Simulation summary

## AlGa$_{3}$P$_{3}$As [Cm, #8], (010) facet, 9.8 Å thick film
HSE06@PBE results
computed lowest direct band-gap energy E$_{dir}$: 2.056 eV

## Sb2SeTe2 [R3m], sheet, 2 layers
HSE06@PBE results
computed lowest direct band-gap energy E$_{dir}$: 0.640 eV
experiment: bulk Sb2SeTe2 (alloy, R-3m): band gap = 0.24 eV (300 K, infrared transmission)